Crystal & Symmetry & Case & Theory & Remark & Result & measured \\
\hline
Sn3ZnO4 & P4mm & - & rVV10 & - & lattice constant a 3.909 Å; lattice constant c 9.479 Å; density 5.566 g/cm³; mean distance to the nearest neighbour 2.178 Å & - \\
TiMn5Sn2 & Amm2 & +3% isotropic strain within the (100) plane & DFT (PBE) & doubtful & lattice constant a 4.308 Å; lattice constant b 5.897 Å; lattice constant c 9.600 Å; density 7.626 g/cm³; mean distance to the nearest neighbour 2.568 Å; shortest distance from Ti to its first shell of neighbours 2.503 Å & - \\
ordered Zn0.5Cd0.5Ge0.5Si0.5O3 & R3 & uniaxial strain ε = +1% along [0001] & r2SCAN meta-GGA & - & lattice constant a 4.945 Å; lattice constant c 14.56 Å; density 6.049 g/cm³; mean distance to the nearest neighbour 1.866 Å; shortest distance from Ge to its first shell of neighbours 1.855 Å; longest distance from Ge to its first shell of neighbours 1.960 Å & - \\
K4PbO4 & P-1 & under 1.5 GPa pressure & r2SCAN meta-GGA & - & lattice constant a 6.521 Å; lattice constant b 6.519 Å; lattice constant c 9.725 Å; density 3.932 g/cm³; mean distance to the nearest neighbour 2.323 Å; shortest distance from O to its first shell of neighbours 2.071 Å & K4PbO4 (P-1): a = 6.586, b = 6.584, c = 9.866 Å (diffraction, on the paper's own axes) \\
Cs3MnZn2F9 & P6_3/mmc & - & PBE+U & - & lattice constant a 6.246 Å; lattice constant c 15.07 Å & - \\
Bi2FeAlO6 & R3 & - & DFT (PBEsol) & - & lattice constant a 5.486 Å; lattice constant c 13.59 Å; density 8.393 g/cm³; mean distance to the nearest neighbour 2.001 Å & - \\
Ge4SSeTe2 & Pm & - & r2SCAN+rVV10 & - & lattice constant a 4.641 Å; lattice constant b 3.927 Å; lattice constant c 11.15 Å; density 5.365 g/cm³; mean distance to the nearest neighbour 2.593 Å; β of the conventional cell 90.47 ° & - \\
Pd6GeSi2 & P-6 & uniaxial strain ε = -1% along [0001] & r2SCAN meta-GGA & - & lattice constant a 6.581 Å; lattice constant c 3.465 Å; density 9.806 g/cm³; mean distance to the nearest neighbour 2.483 Å; shortest distance from Pd to its first shell of neighbours 2.437 Å; longest distance from Pd to its first shell of neighbours 2.970 Å & - \\
PbGeSSe & Pmc2_1 & -1.5% isotropic strain within the (010) plane & DFT (PBEsol) & - & lattice constant a 3.956 Å; lattice constant b 4.238 Å; lattice constant c 11.06 Å; density 7.001 g/cm³; mean distance to the nearest neighbour 2.520 Å; shortest distance from Pb to its first shell of neighbours 2.822 Å & - \\
W2Sn2S3Se5 & P3m1 & at 2 GPa & PBE+D3(BJ) & - & lattice constant a 3.403 Å; lattice constant c 24.28 Å; density 7.474 g/cm³; mean distance to the nearest neighbour 2.580 Å; shortest distance from W to its first shell of neighbours 2.465 Å; longest distance from W to its first shell of neighbours 2.557 Å & - \\
purple plague (AuAl2) & Fm-3m & +0.5% uniaxial strain along [111] & r2SCAN meta-GGA & - & lattice constant a 6.014 Å; density 7.661 g/cm³; mean distance to the nearest neighbour 2.603 Å; shortest distance from Al to its first shell of neighbours 2.603 Å; longest distance from Al to its first shell of neighbours 2.609 Å; mean transverse strain -0.144 % & unstrained AuAl2 (fluorite type, Fm-3m): a = 6.01 Å; unstrained AuAl2 (C1, Fm-3m): density = 7.5 g/cm³ \\
MgCr6Ge6 & P6/mmm & - & DFT (PBE) & - & lattice constant a 5.067 Å; lattice constant c 8.259 Å & - \\
Ge2Si & C2/m & - & DFT (PBEsol) & - & lattice constant a 17.24 Å; lattice constant b 3.961 Å; lattice constant c 7.921 Å; density 4.375 g/cm³; mean distance to the nearest neighbour 2.401 Å; β of the conventional cell 103.3 ° & - \\
SnReSe4 & P3m1 & under 1.5 GPa pressure & rev-vdW-DF2 & - & lattice constant a 3.667 Å; lattice constant c 11.66 Å; density 7.588 g/cm³; mean distance to the nearest neighbour 2.622 Å; shortest distance from Sn to its first shell of neighbours 2.687 Å; longest distance from Sn to its first shell of neighbours 2.695 Å & - \\
Cs4BaBr6 & R-3c & +2.4% uniaxial strain along [11-20] & DFT (PBE) & - & lattice constant a 14.29 Å; lattice constant c 17.67 Å; density 3.603 g/cm³; mean distance to the nearest neighbour 3.395 Å; shortest distance from Cs to its first shell of neighbours 3.639 Å; longest distance from Cs to its first shell of neighbours 4.163 Å & - \\
GeSi2O6 & C2 & - & DFT (PBEsol) & - & lattice constant a 8.661 Å; lattice constant b 4.924 Å; lattice constant c 5.506 Å; density 3.180 g/cm³; mean distance to the nearest neighbour 1.638 Å; β of the conventional cell 90.64 ° & - \\
Ru4Ge3C & R3 & - & DFT (PBE) & - & lattice constant a 7.070 Å; lattice constant c 7.709 Å; density 9.467 g/cm³; mean distance to the nearest neighbour 2.190 Å; shortest distance from C to its first shell of neighbours 2.042 Å; longest distance from C to its first shell of neighbours 2.114 Å & - \\
MgCo5O6 & P3m1 & at 8 GPa & DFT (PBE) & - & lattice constant a 3.168 Å; lattice constant c 15.41 Å; density 5.146 g/cm³; mean distance to the nearest neighbour 1.930 Å; mean distance from the Mg site to its 4 nearest neighbours 1.929 Å & - \\
Os2CdZn4Ga & R-3m & under 4 GPa pressure & DFT (PBE) & - & lattice constant a 4.353 Å; lattice constant c 21.42 Å; density 11.68 g/cm³; mean distance to the nearest neighbour 2.630 Å; shortest distance from Os to its first shell of neighbours 2.603 Å; longest distance from Os to its first shell of neighbours 3.120 Å & - \\
Li3Ag3Sn2 & Pmm2 & +2% isotropic strain within the (001) plane & DFT (PBEsol) & - & lattice constant a 4.790 Å; lattice constant b 6.087 Å; lattice constant c 4.872 Å; density 6.803 g/cm³; mean distance to the nearest neighbour 2.821 Å; shortest distance from Li to its first shell of neighbours 2.797 Å & - \\
ordered Hf0.5Zr0.5NiSi2 & Pm & +1.5% isotropic strain within the (001) plane & DFT-LDA & - & lattice constant a 5.199 Å; lattice constant b 3.873 Å; lattice constant c 5.501 Å; density 7.486 g/cm³; mean distance to the nearest neighbour 2.437 Å; shortest distance from Ni to its first shell of neighbours 2.335 Å & - \\
ordered Mg0.5Cd0.5Sc2Al & R-3m & -3% isotropic strain within the (10-10) plane & DFT-LDA & - & lattice constant a 4.835 Å; lattice constant c 22.78 Å; density 4.116 g/cm³; mean distance to the nearest neighbour 2.836 Å; shortest distance from Cd to its first shell of neighbours 2.833 Å; longest distance from Cd to its first shell of neighbours 2.929 Å & - \\
cubic perovskite PbSnO3 & Pm-3m & under 5 GPa pressure & r2SCAN meta-GGA & - & lattice constant a 4.039 Å; density 9.426 g/cm³; mean distance to the nearest neighbour 2.187 Å; shortest distance from Sn to its first shell of neighbours 2.019 Å; longest distance from Sn to its first shell of neighbours 2.019 Å; change in volume -2.705 % & PbSnO3 (phase not stated) at ambient pressure: density = 8.1 g/cm³ \\
NbWMo2Ge8 & Pmmm & uniaxial strain ε = +2% along [100] & DFT (PBEsol) & - & lattice constant a 3.377 Å; lattice constant b 6.582 Å; lattice constant c 8.237 Å; density 9.520 g/cm³; mean distance to the nearest neighbour 2.689 Å; shortest distance from Mo to its first shell of neighbours 2.700 Å & - \\